compound  symmetry  system  functional  remark  result  observed
InSbSe$_3$  -  neutral Sb-on-In antisite in a sheet, 20-atom cell  DFT (PBEsol)  doubtful  electron work function 5.5 eV  -
cadmium dichloride (CdCl$_2$)  R$\bar{3}$m, No. 166  -  DFT-LDA  -  calculated direct gap E$_g$,dir 3.334 eV  band gap = 6.4 eV (single crystal, near-normal-incidence reflectance)
strontium gold silicide (SrAuSi$_3$)  I4mm, No. 107  Pd-for-Au substitution, 1 in 5  PET-MAD-S 1.6 (machine-learned potential)  -  substitutional energy -0.9 eV  -
strontium calcium lead oxide (SrCa$_2$PbO)  P4/mmm, No. 123  -  WC  doubtful: the cell and its end members may not have kept one structure  ΔH$_{mix}$ relative to Sr$_3$PbO (Pm$\bar{3}$m) and Ca$_3$PbO (Pm$\bar{3}$m) 20.58 meV per atom  -
Nb$_2$Mo$_2$Se$_5$S  Pm, No. 6  -  DFT (PBE)  -  formation energy -0.7 eV atom⁻¹  -
cubic dipotassium hexabromoplatinate  -  -  SCAN  doubtful: it includes the strain energy of another functional's geometry  formation energy -1.3 eV atom⁻¹  formation enthalpy = -1021.3 kJ/mol (298 K)
Al$_4$P$_2$S$_3$  -  thin film exposing the (11$\bar{2}$0) face, about 8 Å thick (on the ordered crystal's own axes)  RPBE  doubtful  density of states within about 0.2 eV of the Fermi energy 0.499 states/eV per atom  -
Ga2BAs3  P3m1  neutral B vacancy, 24-atom cell  DFT-LDA  -  calculated gap between the highest occupied and lowest unoccupied levels 0.000 eV  -
CdO  Fm-3m  (001) surface, 11.8 Å film  MACE-MPA-0 (machine-learned potential)  -  surface formation energy 0.5 J/m2  CdO (Fm-3m): mean surface energy = 0.5 J/m² (rough surface enthalpy from heat of dissolution of powder, heat of solution calorimetry)
AuPt  P4/mmm  (110) surface, 7.9 Å film  DFT (PBEsol)  -  average nearest-neighbour interatomic distance 2.771 Å; film thickness (nucleus to nucleus) 6.104 Å; minimum nearest-neighbour distance 2.733 Å  -
PbGa$_2$GeTe$_2$  C2/m, No. 12  nanosheet, 1 layer  DFT-LDA  -  calculated VBM–CBM gap 0.0 eV  -
NbVN2  P3m1  -  DFT (PBE)  -  density of states within about 0.2 eV of the Fermi energy 0.524 states/eV per atom; average band velocity magnitude at E$_F$ 2.748 10⁵ m/s  -
hafnium tin sulfide (HfSnS$_4$)  Pc, No. 7  -  AM05  doubtful: the gap is so narrow that the bands may be inverted  electron effective mass m* 0.50 m₀  -
B2 AlRu  Pm-3m  -  DFT (PBE)  -  density of states within about 0.4 eV of the Fermi energy 0.755 states/eV per atom  -
silicon(IV) oxide (SiO$_2$)  -  thin film exposing the (10$\bar{1}$0) face, about 7 Å thick, with S for the outermost O  HSE06@PBE  -  electron affinity χ 4.8 eV  -
zirconium vanadium carbide (ZrVC$_2$)  R$\bar{3}$m, No. 166  -  DFT (PBEsol)  -  formation energy -0.6 eV atom⁻¹  -